Computed values

Compound; Space group; System; Functional; Energy of formation [eV/atom]; experimental value
MnCu4; No. 87; -; r²SCAN; -0.04; -
MgCd2Zn2S5; I-4m2; -; r²SCAN; -1.03; -
Ti9O2N4; No. 12; -; r²SCAN; -1.85; -
CaV2O6; C2/m; -; r²SCAN; -2.82; formation enthalpy -2329.3 kJ/mol (single crystal, 298 K)
LaNdTe3; Pnma; -; r2SCAN+rVV10; -1.81; -
Ni5Cu3; No. 166; -; r²SCAN; 0.01; -
SmCoGa4; No. 63; -; r2SCAN+rVV10; -0.51; -
potassium calcium iodide; No. 63; -; r²SCAN; -1.80; -
SrCdHf7O16; No. 146; -; r²SCAN; -3.54; -
CaIn; No. 139; -; r2SCAN+rVV10; -0.59; -
Pb4SeS3; No. 166; -; r2SCAN+rVV10; -0.67; -
Al7VW12O48; No. 1; -; r²SCAN; -2.57; -
CrCoP; No. 62; -; r²SCAN; -0.24; -
vanadia; No. 63; -; r2SCAN+U; -2.25; V2O5 (Pmmn): formation enthalpy -1551 kJ/mol (powder, 298 K, standard enthalpy quoted from the CRC Handbook)
Tc5Si3; No. 140; -; PBEsol; -0.44; -
LaGeI; No. 164; -; r2SCAN+rVV10; -1.29; -
Cs3Ca2Br7; No. 139; -; r²SCAN; -2.22; -
CaAg6Al2; P4/mmm; -; r²SCAN; -0.12; -
Y12Co5Bi; Immm; -; r²SCAN; -0.21; -
SrRhAs; No. 198; -; r²SCAN; -1.00; -
NbAl15C8; No. 156; -; r²SCAN; 0.00; -
tripotassium vanadate; No. 121; without spin polarization; r²SCAN; -2.31; -
Zn32O16TeSe15; No. 82; -; r2SCANh; -1.16; -
WTe3O12; No. 2; -; r2SCAN+rVV10; -1.35; -
Mg2Pt2Ga; No. 71; -; r²SCAN; -0.84; -
BaLu7W8O32; No. 1; -; r2SCAN+U; -2.89; -
alpha-silver orthovanadate; -; -; HSE06; -1.16; -
InAlO3; P63/mmc; -; HSEsol; -2.45; -
CaBeO2; P3121; -; r²SCAN; -3.06; -
Sc2InS; No. 166; -; r²SCAN; -1.32; -
CaTi4N6; No. 63; -; r2SCANh; -1.71; -
Pr2InGe2; No. 127; -; r²SCAN; -0.84; -